Simulation summary

[r2SCAN+rVV10] KMg2Pt [Cmcm]: volumetric mass density = 4.38 g/cm³, formation energy ΔE_cp relative to the most competing phases = 194 meV per atom, atomization energy per atom = 3.00 eV atom⁻¹, density of states at the Fermi energy = 0.43 per eV per atom
[r2SCAN+rVV10] SrPbSnF6 [P4/nmm]: cell volume per atom = 15.8 Å³/atom
[r2SCAN] SrPd5 (20-21) surface [P6/mmm]: γ_surf = 1.37 J m⁻²
[r2SCAN+rVV10] Y2CI2 [R-3m]: cell volume per atom = 26.9 Å³/atom
[r2SCAN] Ca4Cu8H [Pm], no spin: formation energy per atom = -0.09 eV atom⁻¹
[r2SCAN+rVV10] Ca3La8N9H2 [C2/m]: volumetric mass density = 5.77 g/cm³, formation energy ΔE_cp relative to the most competing phases = 10 meV per atom, atomization energy per atom = 5.39 eV atom⁻¹, density of states at the Fermi energy = 0.16 per eV per atom
[r2SCAN] cadmium pyrophosphate [C2/m]: E_ST (hole) = 0.60 eV, self-trapped hole (STH) level above E_v = 2.21 eV
[r2SCAN+rVV10] LaCuPb (10-12) surface [P63/mmc]: γ_surf = 1.00 J m⁻²
[r2SCAN] PuAl4 [Imma]: maximum on-site magnetic moment = 4.97 μB, net magnetization = 0.00 T, magnitude of the spin polarization at the Fermi level = 0.0 %, energy of the lowest non-ferromagnetic order relative to the ferromagnetic state = -95 meV per magnetic atom
[r2SCAN] ScIn(PO4)2 [I-4m2]: Wulff-shape surface energy Σγ_hkl A_hkl/ΣA_hkl = 0.86 J m⁻², percentage area of the main crystallographic form in the equilibrium habit = 63 %, flatness of the crystal's equilibrium form = 1, crystal elongation from the Wulff construction = 1.72, sphericity Ψ of the equilibrium particle shape = 0.85, formation energy ΔE_f for a 5 nm crystallite = -2.609 eV atom⁻¹
[r2SCAN] Pd5GaP (1 0 1) surface [P4/mmm]: γ_surf = 1.47 J m⁻²
[r2SCAN] Li5SiN3 [C2/m]: formation energy per atom = -0.90 eV atom⁻¹
[r2SCAN] KNaO [Pnma]: cell volume per atom = 15.7 Å³/atom
[r2SCAN+rVV10] La4AlTe3 [Pm-3m]: calculated band-gap energy = 0.00 eV
[HSE06] orthorhombic LuAP: calculated band-gap energy = 7.76 eV
[HSE06] ZnBe2N2 [P-3m1]: cell volume per atom = 7.6 Å³/atom
[r2SCAN] Y2Sc2Ru3H2 [I4/mmm]: cell volume per atom = 16.2 Å³/atom
[r2SCAN] NaLuTe2 [Fd-3m]: cell volume per atom = 30.4 Å³/atom
[PBEsol] SmCdSn [Pnma] (remark: 4f moments left out): magnetic moment = 0.00 μB/atom
[r2SCAN] BaLa2ZnO5 [I4/mcm]: optical permittivity ε_opt = 4.46, lowest zone-centre optical mode frequency = 66 cm^-1, ω_max(Γ) with LO–TO splitting = 626 cm^-1
[a Pourbaix diagram (r2SCAN, with tabulated energies of ions and oxides)] AlMoReO8 [P-1], pH: 7: Pourbaix decomposition energy at pH 7 and 1.23 V = 0.13 eV atom⁻¹, proportion of atoms other than O and H forming aqueous or gaseous species at 1.23 V and pH 7 = 67 %, volume of O-bearing solid corrosion products normalized to the volume of material consumed (pH 7, 1.23 V) = 0.3
[r2SCAN] K2PdAs2 [Cmcm]: cell volume per atom = 28.2 Å³/atom
[r2SCAN] LaErO3 [Pnma]: formation energy per atom = -3.83 eV atom⁻¹
[r2SCAN] bismuth indate [Pnma]: volumetric mass density = 8.99 g/cm³, formation energy ΔE_cp relative to the most competing phases = 36 meV per atom, atomization energy per atom = 4.17 eV atom⁻¹